Formula, Space group, Case, Theory, Remark, Result, observed
PbCdBr2I2, "C2/m, no. 12", -, r2SCAN+rVV10, doubtful: it includes the strain energy of another functional's geometry, ΔH_f -1.10 eV per atom, -
HfMoCN, "P-6, no. 174", -, r2SCAN+SOC, -, volume 11.9 Å³ per atom, -
3R-moly disulfide, -, +1.5% [11-20] uniaxial strain, BEEF-vdW, -, volume 19.6 Å³ per atom, unstrained MoS2 (R3m): volume 17.68 Å³/atom (diffraction)
Fe6Ni3Si2Ge, "Imm2, no. 44", -, DFT-HSE06, -, net magnetic moment μ 1.50 μB/atom, -
Bi12SnO20, "I23, no. 197", -1.2% [111] uniaxial strain, DFT-HSE06, -, volume 16.4 Å³ per atom, -
Fr2NaBiH2F4, "I4/mmm, no. 139", -, DFT-HSE06, -, computed lowest direct band-gap energy E_dir 3.304 eV; directional harmonic mean hole mass ⟨1/m_h*⟩⁻¹ 1.296 m₀; Voigt–Reuss–Hill shear modulus 14.28 GPa; Young's modulus (Voigt–Reuss–Hill average) 36.13 GPa; C11 51.72 GPa; C12 15.59 GPa, -
La2MnO4, "I4/mmm, no. 139", -, HSE12, -, net magnetic moment μ 0.00 μB/atom, -
TiGeSi2O8, "Immm, no. 71", "under biaxial strain of +1.6% in the (001) plane, other dimensions fixed", MACE-MPA-0 (machine-learned potential), -, strain energy E_s 10.12 meV/atom; average of the two in-plane principal stresses (tension taken as positive) 10.74 GPa, -
TaTi3Si2Ge2, Pmmm, -, DFT-HSE06, doubtful: it includes the strain energy of another functional's geometry, ΔH_f -0.45 eV per atom, -
InFeB2O6, "R-3, no. 148", +2% [11-20] uniaxial strain, DFT-HSE06, not the ground state, maximum spin magnetic moment on a single atom 4.244 Bohr magnetons; strain energy E_s 3.303 meV/atom; uniaxial stress (tension positive) 5.468 GPa, -
Ta4GaSi, "I422, no. 97", -, DFT-PBEsol, without LO-TO splitting, highest Γ-point phonon frequency 396 1/cm, -
V3Pd6Zn2Cd, "Cmmm, no. 65", -, HSEsol, -, mean density of states in a window of roughly ±0.4 eV centred on E_F 0.438 states/eV per atom; alloy formation enthalpy from the P4/mmm parent compounds VPd2Zn and VPd2Cd 13.59 meV/atom, -
GaB2As2Sb, "P3m1, no. 156", -, DFT-r2SCAN, -, average electron effective mass 0.16 m₀, -
Bi2Te2O7, "C2/m, no. 12", -, DFT (LDA), -, directional harmonic mean hole mass ⟨1/m_h*⟩⁻¹ 1.285 m₀, -
V2Co, I4/mcm, -, rVV10, -, volume 12.8 Å³ per atom, -
CoPtCu, "Imm2, no. 44", -, MACE-MPA-0 (machine-learned potential), -, ΔH_f -0.03 eV per atom, -
distrontium stannate (Sr2SnO4), "Cmce, no. 64", at a pressure of 5 GPa, DFT-r2SCAN, -, computed lowest direct band-gap energy E_dir 4.094 eV, "Sr2SnO4 (Cmce) at ambient pressure: optical gap 4.6 eV (roughly, at an unstated temperature, by optical absorption)"
Cd3In3Bi3SeS2, "Cm, no. 8", -, DFT-r2SCAN, without LO-TO splitting, highest Γ-point phonon frequency 261 1/cm, -
ordered Cs0.25K0.25Rb0.5MgP, "I4mm, no. 107", "biaxial ε_∥ = -1%, (100) plane", DFT-r2SCAN, -, computed lowest direct band-gap energy E_dir 2.200 eV, -
SrIn2PbCl6, "R3, no. 146", -, DFT-HSE06, -, computed VBM–CBM gap 4.08 eV, -
Cs2ZnF5, "P4/mmm, no. 123", "biaxial ε_∥ = +1%, (001) plane", DFT (LDA), -, strain energy E_s 0.472 meV/atom; average of the two in-plane principal stresses (tension taken as positive) 0.386 GPa, -
LiLuAg2P2, "P-3m1, no. 164", -, DFT-PBEsol, -, C44 36.27 GPa; Poisson's ratio from the Hill-averaged bulk and shear moduli 0.319; longitudinal sound speed in the polycrystalline material 4.293 km/s; transverse elastic wave velocity in the polycrystal 2.214 km/s; Debye temperature Θ_D from the average sound velocity 289.9 K, -
IrCuAl2, Fm-3m, -, DFT (LDA), -, C44 111.7 GPa; Poisson's ratio from the Hill-averaged bulk and shear moduli 0.378, -
ordered Hg0.5Zn0.5S, "Cm, no. 8", -, r2SCAN+rVV10, -, computed VBM–CBM gap 0.89 eV, -
CuPb2As3, "Cc, no. 9", "biaxial ε_∥ = +1.5%, (010) plane", DFT-HSE06, -, mean density of states in a window of roughly ±0.4 eV centred on E_F 0.131 states/eV per atom; strain energy E_s 3.910 meV/atom; average of the two in-plane principal stresses (tension taken as positive) 1.510 GPa, -
Sn2F3I, Cmcm, -, PET-MAD-S 1.6 (machine-learned potential), -, ΔH_f -2.00 eV per atom, -
CdScSe2, "R-3m, no. 166", -, PET-OMat-S (machine-learned potential), -, lowest q = 0 optical phonon frequency ν_opt (minus sign if imaginary) 53.96 1/cm, -
NiRu2, "P-3m1, no. 164", -, DFT-r2SCAN, -, intrinsic resistivity at 300 K 16.1 μΩ·cm, -
BeMgCd2Te4, "P-42m, no. 111", "biaxial ε_∥ = -0.8%, (001) plane", DD-r2SCANH, -, computed VBM–CBM gap 2.74 eV, -
Na2Ga2Se3Te, C2, -, PET-OMat-S (machine-learned potential), without LO-TO splitting, highest Γ-point phonon frequency 235 1/cm, -
ScGa4AlP6, P3m1, -, r2SCAN+SOC, -, volume 21.2 Å³ per atom, -
BeCu2SnSeS3, "P1, no. 1", -, DFT-PBEsol, -, lowest q = 0 optical phonon frequency ν_opt (minus sign if imaginary) 72.29 1/cm, -